Computed values

Q: What does GGA-PBE give for BaAl2HfO6 [R32] (at 12 GPa)?
A: The computed minimum direct band gap is 3.316 eV.

Q: What does GGA-PBEsol give for Fe1 Sb1 V1 [No. 216] (using the NbFeSb cell parameters) (remark: without LO-TO splitting)?
A: The top zone-centre optical mode is 245 1/cm.

Q: What does rev-vdW-DF2 give for Sn3S2Se4 [P-3m1]?
A: The volume per atom is 25.2 Å3/atom.

Q: What does GGA-PBE give for Cu1 In1 Sn1 [No. 107] (remark: doubtful)?
A: The density of states within about 0.2 eV of the Fermi energy is 0.492 states/eV per atom and the average vF is 9.580 10⁵ m/s.

Q: What does GGA-PBE give for a two-dimensional structure of Hf2 S3 Se1?
A: The wavenumber of the lowest-lying optical phonon at the Brillouin zone centre (negative if imaginary) is 51.94 1/cm.

Q: What does GGA-PBEsol give for Zr3Al3C5 [P63/mmc]?
A: The cell parameter a is 3.334 Å, the c-axis lattice parameter is 27.46 Å, the mass density is 5.211 g cm⁻³, the mean nearest-neighbor separation is 2.137 Å, the d_min(Zr–first shell) is 2.294 Å and the distance from zirconium to the furthest atom in its first coordination sphere is 2.467 Å.
When it is measured, a = 3.347, c = 27.642 Å (powder, X-ray diffraction) and the density is 5.02 g/cm³ (ceramic).

Q: What does GGA-PBEsol give for Mo1 Si4 W1 [No. 12] ((001) biaxial strain, ε = -2%)?
A: The cell parameter a is 8.276 Å, the lattice constant b is 3.131 Å, the c-axis lattice parameter is 6.431 Å, the mass density is 8.411 g cm⁻³, the mean nearest-neighbor separation is 2.555 Å and the d_min(W–first shell) is 2.569 Å.

Q: What does SevenNet-l3i5 (machine-learned potential) give for Re1 W1 [No. 65] ((100) biaxial strain, ε = -1%)?
A: The volume per atom is 15.6 Å3/atom.

Task: estimate the GW (G₀W₀@PBEsol) result for zirconium titanate [No. 119] ((001) biaxial strain, ε = +2%).
Answer: computed band gap 3.75 eV
In the lab, unstrained ZrTiO4 (alloy, Pbcn) shows a band gap of 3.65 eV (diffuse reflectance at room temperature).

Task: estimate the CHGNet 0.3.0 (machine-learned potential) result for hexagonal-diamond germanium.
Answer: volume per atom 23.9 Å3/atom
Experimentally, Ge (Fd-3m) has a volume of 22.63 Å³/atom (diffraction).

Q: What does r²SCAN give for a two-dimensional structure of Hf1 S1 Se3 Sn1 (+1.5% in-plane biaxial strain)?
A: The ΔE vs. the undeformed cell is 4.320 meV per atom and the mean normal membrane stress (tension positive) is 1.159 N/m.

Q: What does GGA-PBE give for Ti4SiPd [P-6m2] (on the lattice of Ru4SiPd)?
A: The computed band gap is 0.00 eV.